First-principles data

| formula | symmetry | system | expt. | functional | remark | result |
|---|---|---|---|---|---|---|
| Ni3VHf2 | R-3m | - | - | PBEsol | - | ΔH_f -0.37 eV/atom |
| ScLiIn2 | P4/mmm | - | - | MACE-MPA-0 (machine-learned potential) | doubtful: it relaxed to a cell whose proportions differ from the given one's by over 8% | bulk elastic modulus 47 GPa |
| TaNbRe4Mo2 | P-4m2 | - | - | SCAN | doubtful: it includes the strain energy of another functional's geometry | ΔH_f -0.11 eV/atom |
| Pd4AuDy | F-43m | - | - | PET-OMat-S (machine-learned potential) | - | lowest ω_opt(Γ) (< 0 if imaginary) 18.10 1/cm |
| InZnRh4Sc2 | R-3m | - | - | PBEsol | without LO-TO splitting | highest Γ-point phonon frequency 239 1/cm |
| SnZnNa2SSe3 | Cm | - | - | PBEsol | - | Debye temperature from elastic constants 186.0 K |
| Pd2RuV | P4/mmm | - | - | PBEsol | - | V/N 13.7 Å3/atom |
| V2Au | C2/m | +1% biaxial strain in the (100) plane, other dimensions held | - | mBEEF | - | DOS near E_F (about ±0.2 eV) 1.003 states/eV per atom |
| Ta3Hf2As4 | Cm | - | - | r2SCAN | - | DOS near E_F (about ±0.2 eV) 0.409 states/eV per atom |
| Cu2ScLuO2Se2 | P4mm | under 5 GPa pressure | - | HSE06 | - | calculated smallest valence-to-conduction band gap at the same k-point 2.521 eV |
| TlY2CsTe4 | P-6m2 | - | - | SG4 | - | bulk elastic modulus 32 GPa |
| double perovskite OsNiBa2O6 | - | - | OsNiBa2O6 (P-3m1): saturation moment per atom = 0.071 μB (powder, 5 K, SQUID isothermal magnetization) | r2SCAN | - | magnetic moment 0.40 Bohr magnetons per atom |